DFT-HSE06 run on KNaMgZnP2 (Pmm2, No. 25) finished: calculated energy band gap = 1.67 eV
DFT-HSE06 run on Hf3C2 (P-3m1, No. 164), in the Sc3C2 lattice finished: calculated energy band gap = 0.00 eV
DFT-PBEsol run on Zn2Cd2SeS2Te (Cm) finished: calculated energy band gap = 0.48 eV
WC run on SrAg2GeS4 (I222, No. 23), in the BaAg2GeS4 lattice finished: calculated energy band gap = 0.44 eV [expt.: unstrained SrAg2GeS4 (tetragonal Ag2BaGeS4 type, I-42m): band gap = 1.73 eV (powder, diffuse reflectance)]
DFT-HSE06 run on MnFe (P-6m2) finished: calculated energy band gap = 0.00 eV
BLYP run on Sr2ZnO3 (Pnma, No. 62), +2% (100) biaxial strain finished: calculated energy band gap = 2.68 eV
DD-r2SCANH run on AgAlO2 (Pna21) finished: calculated energy band gap = 3.50 eV [expt.: band gap = 2.83 eV]
HISS run on gamma-tellurium dioxide, sheared by +4.5% between the [010] and [001] axes finished: calculated energy band gap = 4.84 eV [expt.: unstrained TeO2 (α, P41212): optical gap = 3.75 eV]
HSE12s run on LaPd2Al (R-3m, No. 166) finished: calculated energy band gap = 0.00 eV
DFT-HSE06 run on InAl2P2As (P3m1, No. 156), +4.5% (10-10) biaxial strain finished: calculated energy band gap = 1.04 eV
DFT-HSE06 run on Rh3In4 (R-3m, No. 166) finished: calculated energy band gap = 0.00 eV
HSEsol run on CaZnSi (P6_3/mmc, No. 194) finished: calculated energy band gap = 0.00 eV